monoclinic GeSi₇ [Cm], biaxially strained by +1.6% in the (010) plane, cell otherwise fixed / LDA / hole mass (harmonic mean over directions) 0.191 m_e
rhombohedral Na₄HgP₂ [R3̄m], +1.5% uniaxial deformation along [0001], cell otherwise fixed / PBEsol (remark: without LO-TO splitting) / top optical phonon 329 cm-1; vs observed: unstrained Na4HgP2 (R-3m): highest zone-centre phonon = 350 cm⁻¹ (powder, far-infrared absorption)
tetragonal Fe₂PtAl₃ [P4/mmm] / r2SCAN+rVV10 (remark: doubtful: it includes the strain energy of another functional's geometry) / energy of formation -0.4 eV/atom
monoclinic SrPb₅Te₆ [C2/m] / r2SCAN / computed smallest direct gap 1.423 eV
tetragonal Ir₅Sn₂ [P4/mmm] / WC / density of states within about 0.2 eV of the Fermi level 1.047 states/eV per atom
monoclinic Pb₆S₅Se [C2/m], [100] axis strained uniaxially by +0.8% / HSE06 / computed smallest direct gap 0.882 eV / energy relative to the unstrained cell 0.319 meV/atom / uniaxial stress, positive in tension 0.518 GPa
cubic K₃TeF [Pm3̄m] / HSE06@PBE / computed smallest direct gap 3.300 eV
tetragonal Pt₂Ni₃ [I4/mmm] / EAM (force field) / shear modulus (Hill average) 56.72 GPa / Young's modulus (Hill average) 155.3 GPa / elastic constant C11 287.3 GPa / elastic constant C12 141.7 GPa / elastic constant C13 178.9 GPa / elastic constant C33 211.8 GPa
Sn4CSi3 [Amm2] / GFN1-xTB (tight binding) / lowest optical phonon at the zone centre (negative if imaginary) -46.07 cm⁻¹
cubic silicon tetrabromide [I4̄3m] / PBEsol+D3(BJ) (remark: doubtful) / mean electron mass 2.13 m_e
monoclinic AlVNb₂O₈ [Cm], alternating spin-up and spin-down (110) planes / TM / net moment 0.0 μB/atom
hexagonal Ba₆AlPbSb [P6̄] / PBEsol / volume 41 Å³/atom